Computed values

Crystal  Space group  System  Functional  Remark  Volume [Å³ per atom]  observed
LaY2Lu3O9  Cm  -  hybrid DFT (HSE06)  -  13.8  -
Fe5Al3  #65  under uniaxial strain of +0.75% in the [001] direction  DFT-PBEsol  -  11.2  -
Lu4GeAsSe2  #10  -  PET-OMat-S (machine-learned potential)  -  23.2  -
TiCo4Ir  #216  -  DFT (r2SCAN)  doubtful  12.1  -
HfTi3CrC5  #160  (0001) plane strained biaxially by -0.75%  SCAN+rVV10  -  10.0  -
Cu2CaGeTe4  #39  -  MACE-MPA-0 (machine-learned potential)  -  29.6  -
CsHgScCl6  #149  -  hybrid DFT (HSE06)  -  34.5  -
SnSeTe  #11  -  r²SCAN+D3(BJ)  -  29.5  -
Au2InGa2  #194  under uniaxial strain of +3% in the [0001] direction  optB86b-vdW  -  20.6  -
VFe  #129  -  DFT-PBEsol  -  11.7  VFe (Pm-3m): volume 12.32 Å³/atom (diffraction)
C4H6O2S2  #2  at 3 GPa  rVV10  -  9.2  C4H6O2S2 (P-1) at ambient pressure: volume 10.92 Å³/atom (153 K, diffraction)
Y5Cu4Ga  #123  under uniaxial strain of -2.4% in the [001] direction  PET-MAD-S 1.6 (machine-learned potential)  -  20.9  -
2H-InAs  -  (10-10) plane strained biaxially by +1.6%  DFT-PBEsol  -  28.6  unstrained InAs (F-43m): volume 27.79 Å³/atom (diffraction)
Ni2In-type MnNiSi  -  at 3 GPa  DFT (LDA)  -  10.5  -
BaSrZr2O6  #160  at 15 GPa  DFT-PBEsol  -  13.3  -
Nb4W3Mo2  #164  -  DFT (LDA)  -  15.9  -